DFT results

When tetragonal Ag₂AuAsSe₄ (No. 82) is calculated with SevenNet-0 (machine-learned potential) (remark: without LO-TO splitting), the highest phonon wavenumber at q = 0 (without LO–TO splitting) is 198 1/cm.
We ran HSE06 on La2LuNi2 (Cmmm) (remark: without LO-TO splitting) and found that its highest phonon wavenumber at q = 0 (without LO–TO splitting) is 146 1/cm.
We ran r2SCAN on monoclinic Ga₃AlN₂As₂ (No. 8) (remark: without LO-TO splitting) and found that its highest phonon wavenumber at q = 0 (without LO–TO splitting) is 557 1/cm.
We ran PBEsol on β-Ga₂O₃ (-2.4% (100) biaxial strain) (remark: without LO-TO splitting) and found that its highest phonon wavenumber at q = 0 (without LO–TO splitting) is 757 1/cm. In the lab, unstrained Ga2O3 (beta (monoclinic), C2/m) shows a highest zone-centre phonon of 766.2 cm⁻¹ (single crystal, Raman spectroscopy).
When HfTa2O4 (I41/amd) is calculated with PBEsol (remark: without LO-TO splitting), the highest phonon wavenumber at q = 0 (without LO–TO splitting) is 647 1/cm.
When Ruddlesden-Popper Ba₂SnO₄ (No. 139) is calculated with PBEsol0 (remark: without LO-TO splitting), the highest phonon wavenumber at q = 0 (without LO–TO splitting) is 639 1/cm.
We ran r2SCAN on rhombohedral In₄GaAs₂Bi₃ (No. 160) (remark: without LO-TO splitting) and found that its highest phonon wavenumber at q = 0 (without LO–TO splitting) is 207 1/cm.
When 3R-GaSe (-0.8% strain applied along the [11-20] axis) is calculated with r²SCAN+D3(BJ) (remark: without LO-TO splitting), the highest phonon wavenumber at q = 0 (without LO–TO splitting) is 312 1/cm. Measurements on unstrained GaSe (γ, R3m) find a highest zone-centre phonon of 307.4 cm⁻¹ (single crystal, 298 K, A1 mode, Raman scattering).
We ran HSE06 on Li3Zn (I4/mmm) (on the lattice of Pd3Zn) (remark: without LO-TO splitting) and found that its highest phonon wavenumber at q = 0 (without LO–TO splitting) is 440 1/cm.
We ran PBEsol on orthorhombic SrO₂ (No. 71) (at 7.5 gigapascals) (remark: without LO-TO splitting) and found that its highest phonon wavenumber at q = 0 (without LO–TO splitting) is 923 1/cm. Measurements on SrO2 (I4/mmm) at ambient pressure find a highest zone-centre phonon of 865 cm⁻¹ (powder, Raman).
We ran r2SCAN on trigonal BaTiP₂S₈ (No. 147) (+1.5% (0001) biaxial strain) (remark: without LO-TO splitting) and found that its highest phonon wavenumber at q = 0 (without LO–TO splitting) is 608 1/cm.
We ran r2SCAN on tetragonal CeIrSi₃ (No. 107) (remark: doubtful; without LO-TO splitting) and found that its highest phonon wavenumber at q = 0 (without LO–TO splitting) is 400 1/cm.
We ran r2SCAN on tetragonal Ir₂PtNi (No. 119) (remark: without LO-TO splitting) and found that its highest phonon wavenumber at q = 0 (without LO–TO splitting) is 222 1/cm.
We ran MACE-MPA-0 (machine-learned potential) on orthorhombic Ta₂NbW₃ (No. 65) (remark: without LO-TO splitting) and found that its highest phonon wavenumber at q = 0 (without LO–TO splitting) is 204 1/cm.
When α′-Ag₃In is calculated with WC (remark: without LO-TO splitting), the highest phonon wavenumber at q = 0 (without LO–TO splitting) is 166 1/cm.
When tetragonal BeCN₂ (No. 119) is calculated with r2SCAN (remark: without LO-TO splitting), the highest phonon wavenumber at q = 0 (without LO–TO splitting) is 2184 1/cm.